| Compound | Space group | System | Functional | Remark | Result | expt. |
|---|---|---|---|---|---|---|
| Ta4WN5 | P-6m2 | - | r2SCAN | - | DOS near EF (about ±0.2 eV) 0.220 states/eV per atom | - |
| ZrTi3N4 | R-3m | +0.8% biaxial strain in the (0001) plane | PBEsol | - | DOS near EF (about ±0.2 eV) 0.396 states/eV per atom; strain energy per atom 1.905 meV atom⁻¹; average in-plane stress (σxx + σyy)/2 (tensile > 0) 3.999 GPa | - |
| LiIn3 | P63/mmc | - | rSCAN | doubtful | DOS near EF (about ±0.2 eV) 0.339 states/eV per atom | - |
| MnAu2 | I4/mmm | at 10 GPa | AM05 | - | DOS near EF (about ±0.2 eV) 0.300 states/eV per atom; average vF 8.209 10⁵ m/s; spin polarisation near the Fermi level -0.13 %; largest single-site spin moment (m_max) 3.885 μ_B | MnAu2 (I4/mmm) at ambient pressure: ordered moment = 3.5 μB (for Mn) |
| CdHgO2 | P4/mmm | +2.25% [100] uniaxial strain | r2SCAN+SOC | - | DOS near EF (about ±0.2 eV) 0.138 states/eV per atom | - |
| CCOC | I4/mmm | (001) biaxial strain, ε = +1% | LDA | - | DOS near EF (about ±0.2 eV) 0.126 states/eV per atom; strain energy per atom 1.950 meV atom⁻¹ | - |
| TaPtTe4 | P2/m | pressurized to 6 GPa | rVV10 | - | DOS near EF (about ±0.2 eV) 0.572 states/eV per atom | - |
| GaVS2Se2 | Pm | +1.2% shear strain between [001] and [010] | PBE+D3(BJ) | - | DOS near EF (about ±0.2 eV) 0.484 states/eV per atom; spin polarisation near the Fermi level 17.41 %; strain energy per atom 0.298 meV atom⁻¹; τ 0.403 GPa | - |
| Ru3Si | Fm-3m | - | PBEsol | - | DOS near EF (about ±0.2 eV) 1.359 states/eV per atom; average vF 2.318 10⁵ m/s; spin polarisation near the Fermi level 8.22 %; largest single-site spin moment (m_max) 0.943 μ_B | - |
| CoPdSi2 | P4/mmm | - | PBEsol | - | DOS near EF (about ±0.2 eV) 0.642 states/eV per atom; average vF 4.353 10⁵ m/s | - |
| L12 Ag3Au | Pm-3m | - | WC | - | DOS near EF (about ±0.2 eV) 0.307 states/eV per atom; average vF 10.73 10⁵ m/s | - |
| ZrHf2Si2Ge | Cmmm | pressurized to 15 GPa | PBE | - | DOS near EF (about ±0.2 eV) 0.408 states/eV per atom | - |